Q: What does r2SCAN give for Mn2OS (P-6m2) (pressure: 10 GPa)?
A: The N(E) within ~0.2 eV of EF is 0.542 states/eV per atom, the degree of spin polarisation around EF is -7.11 % and the largest atomic spin magnetic moment is 2.953 Bohr magnetons.

Task: estimate the PBEsol result for tetragonal SRO (I4/mcm) (+1.2% axial strain in the [100] direction).
Answer: magnetization M 0.32 Bohr magnetons per atom
As measured, unstrained SrRuO3 (perovskite) has a saturation moment per atom of 0.32 μB (approximate, ground state).

Task: estimate the MACE-MPA-0 (machine-learned potential) result for ZnBi2SiO6 (R3).
Answer: softest optical mode frequency at q = 0 (negative if unstable) 87.03 1/cm

Q: What does PBEsol give for InGa5N6 (P31m)?
A: The length of lattice vector a is 5.613 Å, the lattice constant c is 5.264 Å, the calculated density is 6.328 g/cm^3, the mean nearest-neighbour distance is 1.958 Å, the distance from gallium to the closest atom in its first coordination shell is 1.926 Å and the maximum first-shell bond length around gallium is 1.973 Å.

Q: What does SevenNet-l3i5 (machine-learned potential) give for Zr2GeO6 (I4/mmm)?
A: The mean atomic volume is 10.8 Å3/atom.

Q: What does LDA give for GeBi2S2Te2 (R3m)?
A: The ΔHf is -0.03 eV/atom.

Q: What does PBE give for Co2PI (P-6m2)?
A: The mean atomic volume is 16.0 Å3/atom.

Task: estimate the LDA result for Ga3Te2S (P-3m1) (ordered P3m1 structure with 17% unlike-atom pairs) (remark: doubtful: a label or description may not fit the structure that was computed).
Answer: N(E) within ~0.4 eV of EF 0.386 states/eV per atom

Task: estimate the r2SCAN result for rock-salt LiCl (Fm-3m) (-2% biaxial strain in the (001) plane).
Answer: energy difference ΔE with respect to the unstrained lattice 3.259 meV per atom and average in-plane stress (tensile positive) -1.657 GPa

Task: estimate the PBE+D3(BJ) result for HfTaVTe6 (P3m1).
Answer: ΔHf -0.46 eV/atom

Task: estimate the MACE-MPA-0 (machine-learned potential) result for YAg2 (I4/mmm).
Answer: softest optical mode frequency at q = 0 (negative if unstable) 95.50 1/cm

Q: What does revTPSS give for W4SeTe7 (P3m1) (-1% uniaxial strain along [1-100])?
A: The calculated band gap is 0.64 eV.

Q: What does MACE-MPA-0 (machine-learned potential) give for ordered Hf0.5Ti0.5O2 (Pc) (+3.6% axial strain in the [010] direction)?
A: The mean atomic volume is 11.2 Å3/atom.

Q: What does PBE give for HfSiO4 (hafnium orthosilicate) (F-43m) ((001) in-plane biaxial strain of +2%) (remark: without LO-TO splitting)?
A: The ω_max(Γ) is 1041 1/cm.
In the lab, unstrained HfSiO4 (I41/amd) shows a highest zone-centre phonon of 1022 cm⁻¹ (powder, Raman spectroscopy).

Task: estimate the PBE result for PbGeAs2 (R3m).
Answer: N(E) within ~0.2 eV of EF 0.451 states/eV per atom

Q: What does PBEsol give for LaYTa2O8 (P2)?
A: The length of lattice vector a is 5.198 Å, the length of lattice vector b is 5.555 Å, the lattice constant c is 5.379 Å, the calculated density is 7.730 g/cm^3, the mean nearest-neighbour distance is 1.992 Å and the conventional unit-cell parameter β is 96.95 deg.